Compound  Space group  System  Functional  Result  experiment
(10-10) PdCu2Be3 surface  #164  -  r2SCAN  workfunction 4.58 eV  -
hafnium digermanide  #180  -  r2SCAN+rVV10  ρ 10.30 g/cm3; energy above the convex hull of competing phases 60 meV per atom; atomisation energy per atom 5.39 eV atom⁻¹; total density of states (TDOS) at E_F 0.33 per eV per atom  -
Pd29Se4  #111  -  r2SCAN  formation enthalpy -0.07 eV atom⁻¹  -
W9Si18N36F  #156  -  r2SCAN  computed bandgap 0.00 eV  -
Ir2TaO6  P42/mnm  -  r2SCAN  shear modulus μ 91 GPa; Young's modulus E 247 GPa  -
YPd2Sn  Fm-3m  -  r2SCAN  ρ 9.07 g/cm3; energy above the convex hull of competing phases 27 meV per atom; atomisation energy per atom 4.78 eV atom⁻¹; total density of states (TDOS) at E_F 0.46 per eV per atom  -
Zn2Al2Se5  #4  As on the Se site (AsSe)  the study of a defect (r2SCAN, along one configuration coordinate)  acceptor emission bandwidth at RT 0.35 eV; total Huang-Rhys (HR) factor of the defect centre 15.2  -
Sc3Ti3C5  #8  -  PBEsol  formation enthalpy -0.68 eV atom⁻¹  -
AlAsO4  R-3  -  r2SCAN+rVV10  shear modulus μ 60 GPa; Young's modulus E 145 GPa  -
Ni3Te4  #164  -  r2SCAN  ρ 7.87 g/cm3; energy above the convex hull of competing phases 45 meV per atom; atomisation energy per atom 3.47 eV atom⁻¹; total density of states (TDOS) at E_F 0.55 per eV per atom  -
ordered Sr0.25Ca0.75HfO3  #26  neutral O vacancy (VO), oxygen-rich environment  r2SCAN  formation enthalpy 7.17 eV  -
LaCu2Al10  Fmmm  (012) surface  r2SCAN  surface formation energy 1.01 J/m^2  -
CdBe3Se4  #4  -  HSE06  computed bandgap 3.73 eV  -
Nb5V7O30  #6  -  r2SCAN+rVV10  volume 12.8 A^3/atom  -
PdAlTe2  #164  -  r2SCAN+rVV10  computed bandgap 0.00 eV  -
CaMnSi  #129  -  r2SCAN+rVV10  volume 20.5 A^3/atom  volume 20.81 Å³/atom (diffraction)
In3VO7  R3m  -  HSE06  computed bandgap 4.26 eV  -
Bi2CuHf4S11Cl  #11  -  a learned potential, on slabs that it relaxed and DFT didn't  mean surface energy γ of the equilibrium morphology (slabs relaxed by ML force field, not by DFT) 0.45 J/m^2; fractional contribution of the dominant facet family to the Wulff surface area, using MLFF-relaxed rather than DFT-relaxed slabs 25 %; flatness of the Wulff polyhedron based on surface slabs relaxed only with a machine-learned force field 1.55; elongation of the Wulff polyhedron based on surface slabs relaxed by a machine-learned force field instead of DFT 1.38; Wulff shape sphericity (MLIP-relaxed slabs, no DFT relaxation) 0.86  -
ScInSi2Se6  R3  -  G0W0 with spin-orbit coupling  computed bandgap 2.46 eV  -
SrSc2Zr2Sb2S  #139  -  r2SCAN  magnetic moment 0.00 Bohr magnetons per atom  -
ordered Sc0.75In0.25N  #221  -  r2SCAN  volume 11.7 A^3/atom  -
spinel cadmium aluminate  -  -  HSE06  computed direct band gap 4.48 eV  -
LiCaAlN2  #10  -  HSEsol  magnetic moment 0.00 Bohr magnetons per atom  -
CsPd4As2  #65  -  r2SCAN  formation enthalpy -0.44 eV atom⁻¹  -
Cr3Se4  #227  -  r2SCAN  B_0 76 GPa  -
wurtzite indium antimonide  -  -  r2SCAN+rVV10  formation enthalpy -0.19 eV atom⁻¹  InSb (cubic, F-43m): formation enthalpy -30.5 kJ/mol (298 K)
Ba3AlTe4Br  #140  -  r2SCAN+rVV10  B_0 33 GPa  -
Ba3GaTe4Br  #140  -  a learned potential, on slabs that it relaxed and DFT didn't  mean surface energy γ of the equilibrium morphology (slabs relaxed by ML force field, not by DFT) 0.42 J/m^2; fractional contribution of the dominant facet family to the Wulff surface area, using MLFF-relaxed rather than DFT-relaxed slabs 67 %; flatness of the Wulff polyhedron based on surface slabs relaxed only with a machine-learned force field 1; elongation of the Wulff polyhedron based on surface slabs relaxed by a machine-learned force field instead of DFT 1.05; Wulff shape sphericity (MLIP-relaxed slabs, no DFT relaxation) 0.92  -
Mn7Ni8Al5  #139  neutral Mn vacancy (VMn)  r2SCAN  ΔM_tot per vacancy 1.89 μ_B  -
BaLa2Sn2Se  #59  -  r2SCAN+rVV10  shear modulus μ 29 GPa; Young's modulus E 73 GPa  -
(001) HfTi2O surface  #65  -  r2SCAN  surface formation energy 2.53 J/m^2  -
(100) ScZrC surface  #216  -  r2SCAN  surface formation energy 1.45 J/m^2  -